crystal & symmetry & case & theory & remark & result & measured \\
\hline
Sc$_{4}$Nb$_{3}$Se & #65 & - & HISS & - & average DOS within approximately ±0.2 eV of the Fermi level 0.822 states/eV per atom & - \\
HfZrSe$_{3}$Te & #156 & - & rVV10 & without LO-TO splitting & highest Γ-point phonon frequency 236 cm^-1 & - \\
LiAgO & F-43m & - & SOGGA & doubtful: the cell is unstable against strain in DFT & single-crystal elastic constant C11 136.8 GPa; single-crystal elastic constant C12 62.77 GPa; single-crystal elastic constant C44 -354.1 GPa & - \\
ScIn$_{2}$N$_{3}$ & #164 & biaxially strained by -2.25% in the (0001) plane & PBEsol0 & - & calculated band gap 3.0 eV & - \\
CoMo$_{3}$ & #71 & - & PBEsol & - & K$_{0}$ 255 GPa & - \\
HfPt$_{2}$Au & #139 & (001) biaxial strain, ε$_{∥}$ = +1%, ε$_{⊥}$ = 0 & PET-MAD-S 1.6 (machine-learned potential) & - & strain energy E$_{s}$ 4.115 meV per atom; mean in-plane stress σ$_{∥}$ (positive = tensile) 3.866 GPa & - \\
MgSiO$_{3}$ & #72 & +1.12% [001]/[010] shear strain & HSE06 & - & calculated E$_{g}$^dir 6.558 eV; strain energy E$_{s}$ 0.286 meV per atom; stress in shear 0.584 GPa & unstrained MgSiO3 (enstatite, Pbca): band gap = 8.8 eV (300 K, normal-incidence specular reflectance) \\
SrCuAs & #194 & - & PBEsol & - & formation energy per atom -0.8 eV per atom & - \\
InGa2BAs4 & R3m & -2.4% biaxial strain in the (0001) plane & optB86b-vdW & - & average DOS within approximately ±0.2 eV of the Fermi level 0.037 states/eV per atom & - \\
TaRh$_{2}$Al & #123 & - & PBEsol & - & average DOS within approximately ±0.2 eV of the Fermi level 0.504 states/eV per atom; average Fermi velocity 5.901 10⁵ m/s; G$_{Hill}$ 117.7 GPa; Young's modulus E in the Hill approximation 302.9 GPa; single-crystal elastic constant C11 412.3 GPa; single-crystal elastic constant C12 127.7 GPa & - \\
Eu$_{2}$SeTe & #59 & - & PET-OMat-S (machine-learned potential) & - & K$_{0}$ 38 GPa & - \\
AlZrIn$_{6}$ & #123 & - & LDA & - & mean atomic volume 22 Å^3/atom & - \\
AuZn$_{2}$Ga & #123 & - & PBEsol & doubtful & average Fermi velocity 9.724 10⁵ m/s & - \\
Y$_{3}$Zr$_{3}$Sb$_{2}$As$_{4}$ & #2 & - & vdW-DF3-opt1 & - & formation energy per atom -1.2 eV per atom & - \\
CsK$_{2}$OCl & #127 & - & PBEsol & doubtful & hole conductivity effective mass (directional harmonic mean) 0.834 mₑ & - \\
ReNi$_{5}$ & #65 & - & MACE-MPA-0 (machine-learned potential) & - & K$_{0}$ 231 GPa & - \\
HfTiSi & #129 & - & HSE06 & - & average DOS within approximately ±0.2 eV of the Fermi level 0.618 states/eV per atom; G$_{Hill}$ 75.10 GPa; Young's modulus E in the Hill approximation 192.6 GPa; single-crystal elastic constant C11 196.8 GPa; single-crystal elastic constant C12 123.8 GPa; single-crystal elastic constant C13 96.98 GPa & - \\
PbGe$_{3}$ & #166 & - & LDA & - & mean atomic volume 25 Å^3/atom & - \\
beta-BaZrP$_{2}$O$_{8}$ & - & - & HSE06 & - & formation energy per atom -3.0 eV per atom & - \\
chalcopyrite MgSiN$_{2}$ & - & - & DD-RSH-CAM & - & calculated E$_{g}$^dir 5.924 eV & MgSiN2 (Pna21): smallest direct gap = 6.35 eV (film, optical transmittance) \\
LaNiAs & #109 & - & rev-vdW-DF2 & - & formation energy per atom -1.1 eV per atom & - \\
YPt$_{2}$Ag$_{3}$ & #44 & - & PBEsol & without LO-TO splitting & highest Γ-point phonon frequency 286 cm^-1 & - \\
Ta2B & R3m & - & HSE06 & - & average DOS within approximately ±0.2 eV of the Fermi level 0.441 states/eV per atom & - \\
GaSc2Au & Fm-3m & - & r2SCAN-L & - & average DOS within approximately ±0.2 eV of the Fermi level 0.730 states/eV per atom & - \\
CsCu$_{3}$Se$_{2}$ & #164 & - & r²SCAN & - & calculated band gap 1.7 eV & - \\
Zn2STe & R3m & - & GLLB-SC & - & calculated E$_{g}$^dir 0.879 eV & - \\
SnSi$_{6}$C & #6 & biaxially strained by -0.75% in the (100) plane & HISS & - & mean atomic volume 18 Å^3/atom & - \\
Ti2AlCu & P4/mmm & - & EAM (force field) & doubtful: it relaxed to a cell whose proportions differ from the given one's by over 8% & K$_{0}$ 103 GPa & - \\
L12 VPd$_{3}$ & - & - & optB88-vdW & not the ground state & mean atomic volume 15 Å^3/atom & VPd3 (I4/mmm): volume = 14.34 Å³/atom (diffraction) \\
Mg$_{3}$CuZn$_{2}$ & #123 & - & r2SCAN+D3(BJ)+SOC & - & average DOS within approximately ±0.2 eV of the Fermi level 0.275 states/eV per atom & - \\
MgPt$_{2}$In & #123 & - & MS2 & - & formation energy per atom -0.7 eV per atom & - \\
CrIrSe & Cmcm & on the lattice of CrIrTe & rVV10 & - & lowest Γ-point phonon frequency excluding acoustic modes (imaginary reported as negative) 74.57 cm^-1 & - \\